Simulation summary

1. WRuN (P4/nmm), +1.2% uniaxial strain along [100]: PBEsol N(E) within ~0.2 eV of EF 0.693 states/eV per atom, strain energy 2.563 meV per atom, stress along the uniaxial loading direction (positive for tension) 5.927 GPa
2. Pd₅Ni₃ (Cmm2): PET-OMat-S (machine-learned potential) V/N 14 Å^3/atom
3. MgCd2O3 (P3m1), at 16 GPa: LDA (remark: doubtful: the gap is so narrow that the bands may be crossed or inverted) theoretical bandgap energy 0.1 eV
4. WTe2, sheet, +1.6% uniaxial strain in its plane, at right angles to a shortest lattice vector, other dimensions held: RPBE theoretical bandgap energy 1.1 eV
5. MgTaNbO₆ (P4₂nm), under biaxial strain of +1.5% in the (001) plane: PBEsol perpendicular strain ε⊥ along the (001) normal -0.877 %
6. Co2Cr3O8 (P63mc): r²SCAN largest local spin magnetic moment μ_spin 2.690 μ_B
7. Pd3Nb2Se8 (Pbam), at 3 GPa: SevenNet-0 (machine-learned potential) V/N 21 Å^3/atom
8. GaAl2N3 (P3m1), on the lattice of InAl2N3: PBEsol lowest optical phonon frequency at Γ (imaginary shown as negative) 149.0 cm^-1, average high-frequency dielectric constant 5.397, static refractive index n(0) averaged over directions 2.323, optical anisotropy Δn (ne − no) 0.011 [measured: GaAl2N3 (alloy, P63mc): refractive index 2.211 (film, along c, prism coupling at 632.8 nm)]